First-principles data

When unstrained WC (P-6m2) is measured, the volume is 10.38 Å³/atom (diffraction). Calculations on δ-WC (+0.8% uniaxial strain along [0001]) with SevenNet-0 (machine-learned potential) yield a volume of 10.6 Å³ per atom. With optB88-vdW, we obtain for MgCdZn$_{2}$S$_{3}$Se (space group Cm) a volume of 22.9 Å³ per atom. With DFT-LDA, we obtain for CsInI₂ (space group C2/c) (remark: doubtful: it relaxed to a cell whose proportions differ from the given one's by over 8%) a volume of 43.2 Å³ per atom. Calculations on TaTiFe$_{4}$ (space group F$\bar{4}$3m) with DFT (PBEsol) yield a volume of 12.3 Å³ per atom.